First-principles data

According to AM05, hexagonal tungsten monocarbide (P-6m2) (remark: without LO-TO splitting) has a top zone-centre optical mode of 639 cm^-1.

According to PBEsol, Rb2CaMgAs2 (P-4m2) (on the lattice of Rb2CaMgSb2) (remark: without LO-TO splitting) has a top zone-centre optical mode of 217 cm^-1.

At the GFN1-xTB (tight binding) level, 1T-niobium(IV) selenide (P-3m1) (remark: without LO-TO splitting) shows a top zone-centre optical mode of 273 cm^-1.

At the PET-OMat-S (machine-learned potential) level, LiNbO3-type magnesium metasilicate (remark: without LO-TO splitting) shows a top zone-centre optical mode of 813 cm^-1. In the lab, MgSiO3 (R-3) shows a highest zone-centre phonon of 802 cm⁻¹ (powder, 293 K, Raman spectroscopy).

According to r2SCAN, AsCdSbSn (Cc) (remark: without LO-TO splitting) has a top zone-centre optical mode of 217 cm^-1.

At the r2SCAN level, As4GeMg2Sn (I-4) (remark: without LO-TO splitting) shows a top zone-centre optical mode of 298 cm^-1.

At the HSE06 level, zinc selenogallate (ZnGa2Se4) (P-42m) (remark: without LO-TO splitting) shows a top zone-centre optical mode of 274 cm^-1. As measured, ZnGa2Se4 (alloy, I-42m) has a highest zone-centre phonon of 265.3 cm⁻¹ (Raman).

At the PBEsol level, FrNbS4Tl2 (I-42m) (uniaxially strained by +1.6% along [110], zero transverse strain) (remark: without LO-TO splitting) shows a top zone-centre optical mode of 418 cm^-1.

At the CHGNet 0.3.0 (machine-learned potential) level, Ni2P2Zr (I4/mmm) (biaxial ε_∥ = +1%, (100) plane) (remark: without LO-TO splitting) shows a top zone-centre optical mode of 307 cm^-1.

According to SevenNet-0 (machine-learned potential), Lu2MgO6Sn (R-3) (remark: without LO-TO splitting) has a top zone-centre optical mode of 609 cm^-1.

At the PET-MAD-S 1.6 (machine-learned potential) level, AuCa2Zn3 (R-3m) (remark: without LO-TO splitting) shows a top zone-centre optical mode of 207 cm^-1.

At the LDA level, aluminium orthovanadate (AlVO4) (F-43m) (biaxial ε_∥ = +2%, (001) plane) (remark: without LO-TO splitting) shows a top zone-centre optical mode of 1038 cm^-1.

At the PET-MAD-S 1.6+D3(BJ) (machine-learned potential) level, Cl6Cs2PbSr (Fm-3m) (remark: without LO-TO splitting) shows a top zone-centre optical mode of 275 cm^-1.

At the rVV10 level, GaISe (C2/m) (remark: without LO-TO splitting) shows a top zone-centre optical mode of 259 cm^-1.

At the PET-OMat-S (machine-learned potential) level, F2Fe2OPb2S2 (I4/mmm) (biaxial ε_∥ = -3%, (001) plane) (remark: without LO-TO splitting) shows a top zone-centre optical mode of 621 cm^-1.

According to r2SCAN, As2Ga4InSb3 (Imm2) (biaxial ε_∥ = -1%, (001) plane) (remark: without LO-TO splitting) has a top zone-centre optical mode of 253 cm^-1.

At the HSE06 level, Al2Pt4ScTi (P4/mmm) (remark: without LO-TO splitting) shows a top zone-centre optical mode of 308 cm^-1.

At the r2SCAN level, Heusler Co2FeGe (Fm-3m) (remark: without LO-TO splitting) shows a top zone-centre optical mode of 252 cm^-1.

According to PET-OMAD-S (machine-learned potential), BaS3Sr2 (Immm) (remark: without LO-TO splitting) has a top zone-centre optical mode of 295 cm^-1.

According to EAM (force field), ZrTiAg (I4mm) (remark: without LO-TO splitting) has a top zone-centre optical mode of 222 cm^-1.

At the HISS level, rubidium tellurite (Rb2TeO3) (P321) (biaxial ε_∥ = +1.5%, (0001) plane) (remark: without LO-TO splitting) shows a top zone-centre optical mode of 821 cm^-1.

At the PBEsol level, AgF6GaSn (P3) (biaxial ε_∥ = -3%, (0001) plane) (remark: without LO-TO splitting) shows a top zone-centre optical mode of 515 cm^-1.

According to PET-OMat-S+D3(BJ) (machine-learned potential), AgP3Si2 (Imm2) (remark: without LO-TO splitting) has a top zone-centre optical mode of 526 cm^-1.

According to PBEsol, Ga2Al2PBi3 (Amm2) (remark: without LO-TO splitting) has a top zone-centre optical mode of 363 cm^-1.